RuO2 (P42/mnm) was studied in r2SCAN+rVV10, where its maximum on-site magnetic moment equals 0.73 Bohr magnetons, its spontaneous magnetization equals 0.00 T, its Fermi-level spin polarization magnitude equals 0.0 % and its magnetic energy difference ΔE = E_other − E_FM (lowest-energy other order) equals -26 meV per magnetic atom.
Within r2SCAN+U, monoclinic LiV₄O₄F (No. 11) is found to have a maximum on-site magnetic moment of 2.19 Bohr magnetons and a spontaneous magnetization of 0.00 T.
triclinic ZnV₂O₆ (No. 2) was studied in PBEsol, on the structure from r2SCAN, where its electronic part of the relative permittivity from the PBEsol functional equals 2.71.
ScCrB3 (Cmcm) (no spin) was studied in r2SCAN, where its theoretical density equals 4.67 g/cc, its cohesive energy equals 5.80 eV/atom and its DOS at the Fermi level equals 0.259 per eV per atom.
Within r2SCAN, orthorhombic Th₇C₃O₂ (No. 71) is found to have a volume per atom of 21.2 Å3/atom.
orthorhombic CsFeTiO₄ (No. 46) was studied in r2SCAN, where its volume per atom equals 19.5 Å3/atom.
Within PBE, cubic MgOs₂Si (No. 225) is found to have a net magnetization of 0.00 μB/atom.
2H-LiNbS₂ (No. 194) was studied in HSE06, where its theoretical direct band gap equals 1.99 eV.
Within PBE, trigonal BaTeO₂F₂ (No. 152) is found to have a formation energy of -2.27 eV/atom.
monoclinic LuYCu₂Te₄ (No. 10) was studied in r2SCAN+rVV10, where its volume per atom equals 26.9 Å3/atom.
Within PBE, orthorhombic IrAsS (No. 29) is found to have a volume per atom of 16.6 Å3/atom.
In the lab, LiAg (Pm-3m) shows a volume of 15.90 Å³/atom (diffraction). monoclinic LiAg (No. 12) was studied in r2SCAN, where its volume per atom equals 16.2 Å3/atom.
hexagonal LiMoB₄ (No. 191) was studied in r2SCAN, where its formation energy equals -0.33 eV/atom.
monoclinic PdVO₃(SO₄) (No. 4) was studied in r2SCAN+rVV10, where its theoretical density equals 3.54 g/cc, its energy above the lowest-energy combination of other phases equals 75 meV/atom and its cohesive energy equals 4.72 eV/atom.
rhombohedral CoTiAs₂O₆ (No. 146) was studied in r2SCAN+U, where its net magnetization equals 0.00 μB/atom.
monoclinic Cs₂Hf₆O₁₃ (No. 12) was studied in r2SCANh, where its theoretical direct band gap equals 6.21 eV and its theoretical density equals 7.69 g/cc.